- orthorhombic BeSiN2 [Pna21]: G₀W₀@r2SCAN calculated E_g (G0W0) 7.41 eV
- TaCsS3 [P2_1, #4]: HSE06 calculated smallest direct gap 1.21 eV
- WZr2HfC4 [R-3m, #166], dilute limit of Cu doping: r2SCAN E_sol(Cu) 2.74 eV, solution energy of Cu referenced to its chemical potential at saturation 2.74 eV, misfit volume of Cu 10.6 Å3, solution enthalpy difference (at saturation minus from the element) 0.00 eV
- KW3Te3 [Pnma]: r2SCAN+rVV10 volume per atom 28 Å³ per atom
- Ta2Ni10PoTeSe2 [Amm2]: r2SCAN+rVV10 calculated bandgap energy 0.0 eV
- AgBa24N8F23 [Cm, #8]: r2SCANh magnetization M 0.0 μ_B/atom
- Ti3Be2N4(0001) slab [R-3m, #166]: the study of adsorption in HSE06+D4 (starting from r2SCAN's structures) chlorine adsorption energy E_ads at the HSE06-D4 level -1.98 eV
- CoHf4(AsO4)6 [R-3]: r2SCAN+U (remark: the magnetic order is undecided) magnetization M 0.1 μ_B/atom
- Ga3AlN4 [Pmn21]: HSE06 bandgap calculated with spin–orbit coupling (SOC) 3.81 eV, energy relative to the most stable decomposition products 2 meV atom⁻¹; vs observed: Ga3AlN4 (alloy, P63mc): band gap 3.95 eV (film, 106 nm, 300 K, spectroscopic ellipsometry)
- GaSc6N6 [P4/nmm, #129]: r2SCAN volume per atom 12 Å³ per atom
- Bi2SF4 [C2/m]: HSE06 calculated smallest direct gap 2.95 eV, bandgap calculated with spin–orbit coupling (SOC) 2.13 eV
- ScTiNb2C3N [P21/m]: r2SCAN mass density 6.20 g/cm3, energy relative to the most stable decomposition products 17 meV atom⁻¹, E_coh per atom 7.26 eV per atom, electronic density of states at the Fermi level N(E_F) 0.25 per eV per atom
- RbTlIn2Te4 [P4/mcc]: HSE06 calculated smallest direct gap 1.96 eV, bandgap calculated with spin–orbit coupling (SOC) 1.44 eV
- GaRhMg2 [Fm-3m, #225]: r2SCAN+rVV10 volume per atom 16 Å³ per atom
- ZnOHF [Pnma, #62]: r2SCAN mass density 4.50 g/cm3, energy relative to the most stable decomposition products 26 meV atom⁻¹, E_coh per atom 3.65 eV per atom
- AlMgRbS3 [C222_1, #20]: r2SCAN+rVV10 volume per atom 26 Å³ per atom
- V6Mg6LiO13 [R-3, #148]: r2SCAN volume per atom 9 Å³ per atom
- ThSiS4 [I-42d]: r2SCAN bulk modulus K 54 GPa
- SnHf2O5 [P2_1/c, #14]: HSE06 calculated smallest direct gap 3.32 eV, bandgap calculated with spin–orbit coupling (SOC) 3.07 eV
- chalcopyrite-type ZnSiP2(110) slab, slab: large: the study of adsorption in HSE06+D4 (starting from r2SCAN's structures) hydrogen adsorption energy E_ads at the HSE06-D4 level -0.12 eV
- VTaSi [Pnma, #62]: r2SCAN magnetization M 0.0 μ_B/atom
- Al9Rh3Sc2(10-1) slab [C2/c, #15]: r2SCAN work function Φ 3.9 eV
- SrBaC3 [C2/m, #12]: r2SCAN magnetization M 0.0 μ_B/atom
- Ga3IO8 [P-42_1m, #113]: r2SCAN+rVV10 mass density 6.23 g/cm3, energy relative to the most stable decomposition products 40 meV atom⁻¹, E_coh per atom 4.19 eV per atom